Simulation summary

Crystal	Symmetry	Case	Theory	Remark	Result	experiment
AuInMoS4	P2	-	r²SCAN+rVV10	-	formation energy per atom -0.66 eV/atom	-
Y2BeSi3	P6/mmm	-	DFT-r2SCAN	-	bulk modulus K 100 GPa	-
Na4Fe3AlO8	P1	-	r²SCAN+U	-	net magnetic moment μ 0.00 μB/atom	-
Cu2NbO4F	C2	-	DFT-r2SCAN	-	maximum magnetic moment on an individual atom 0.62 μB; energy of the lowest non-ferromagnetic order relative to the ferromagnetic state -46 meV per magnetic atom	-
LaYNiS5	P4/nmm	-	r²SCAN+rVV10	-	net magnetic moment μ 0.00 μB/atom	-
Gd2VO5	P21/c	-	r²SCAN+U	-	ρ 6.58 g/cm^3; energy above the convex hull of competing phases 44 meV/atom	-
NaNb6Se8	P-3	-	DFT-r2SCAN	-	bulk modulus K 84 GPa	-
Au2MoCO6	P-1	-	r²SCAN+rVV10	-	maximum magnetic moment on an individual atom 0.57 μB; saturation magnetisation μ_0M_s 0.00 T; spin polarization ratio at the Fermi energy (absolute value) 0.00 %; energy of the lowest non-ferromagnetic order relative to the ferromagnetic state -11 meV per magnetic atom	-
Ga3VO6	C2/m	-	r²SCAN+U	-	formation energy per atom -2.19 eV/atom	-
MgNbO3	R3c	-	DFT-r2SCAN	-	volume per atom 11.1 Å³/atom	-
KGaTe2	I4/mcm	-	DFT-r2SCAN	-	electronic dielectric permittivity εel (r2SCAN meta-GGA) 6.60	-
Zr4Os8Si3B	Pm-3m	-	DFT-r2SCAN	-	formation energy per atom -0.23 eV/atom	-
brezinaite (Cr3S4)	C2/m	-	DFT-r2SCAN	-	bulk modulus K 70 GPa	-
Na2Cu2F7	Imma	-	r²SCAN+U	-	theoretical bandgap energy 0.97 eV	-
bismuth antimonide (BiSb)	Pmma	(010) surface plane	r²SCAN+D4	-	specific surface energy 0.33 J/m^2	-
NaPdZn	Amm2	-	DFT-r2SCAN	-	net magnetic moment μ 0.00 μB/atom	-
barium carbide (BaC2)	Cmcm	-	DD-r²SCANH with spin-orbit coupling	-	theoretical bandgap energy 3.96 eV	-
CrSi3	P-1	-	DFT-r2SCAN	the magnetic order is undecided	maximum magnetic moment on an individual atom 0.29 μB; saturation magnetisation μ_0M_s 0.01 T; spin polarization ratio at the Fermi energy (absolute value) 18 %; energy of the lowest non-ferromagnetic order relative to the ferromagnetic state 0.0 meV per magnetic atom	-
Ca2CrTiO6	P21/c	-	r²SCAN+U	-	formation energy per atom -3.04 eV/atom	-
Y6Fe3Ni	P-6m2	-	DFT-r2SCAN	the magnetic order is undecided	net magnetic moment μ 0.15 μB/atom	-
Au3Ga4Al2 (031)	Immm	-	DFT-r2SCAN	-	specific surface energy 0.91 J/m^2	-
Y2NiSnSe6	Pmc21	-	r²SCAN+rVV10	-	maximum magnetic moment on an individual atom 1.25 μB; saturation magnetisation μ_0M_s 0.00 T; energy of the lowest non-ferromagnetic order relative to the ferromagnetic state -82 meV per magnetic atom	-
indium nitride (InN)	P42/mnm	-	DFT-r2SCAN	-	net magnetic moment μ 0.00 μB/atom	-
Mo7Si5	P1	-	the learned potential PET-MAD, at its own relaxed structure and not DFT's	-	mean atomic volume of the MLFF-optimized structure 14.36 Å³/atom; formation energy ΔEf with structures relaxed and evaluated by a machine-learned interatomic potential -0.263 eV/atom; formation energy with respect to competing phases, with relaxations and energies from the same ML interatomic potential 147 meV/atom	-
Fe3Au	Pm-3m	-	DFT-r2SCAN	-	ρ 11.21 g/cm^3; energy above the convex hull of competing phases 96 meV/atom; E_coh per atom 4.26 eV/atom; DOS at the Fermi level 1.04 per eV per atom	-
Ti3Ta3Mn6Ge5Si	P-62m	-	DFT-r2SCAN	-	formation energy per atom -0.49 eV/atom	-
Au5Ge3F	P1	-	DFT-r2SCAN	-	ρ 11.96 g/cm^3; energy above the convex hull of competing phases 40 meV/atom; E_coh per atom 3.62 eV/atom; DOS at the Fermi level 0.16 per eV per atom	-
ZrNb3Mn8 (211)	P-4m2	-	DFT-r2SCAN	-	specific surface energy 2.15 J/m^2	-
Ba3Nb2Mo2O12	R-3m	double counting: following, bands: r2scan, kelvin: 600	r²SCAN+DMFT at 600 K, paramagnetic	-	energy gap from paramagnetic DMFT 0.0 eV; largest long-lived local moment along one axis in paramagnetic DMFT 1.21 μB; largest instantaneous local magnetic moment along one axis from DMFT 1.93 μB	-
Ag2Zn3SiAs4	P-1	-	DFT-r2SCAN	-	formation energy per atom -0.13 eV/atom	-
triuranium silicide (U3Si)	P63/mmc	-	DFT-r2SCAN	-	volume per atom 19.1 Å³/atom	U3Si (Pm-3m): volume = 20.52 Å³/atom (diffraction)
Mn4CuZnGa2	R-3m	-	DFT-r2SCAN	-	theoretical bandgap energy 0.00 eV	-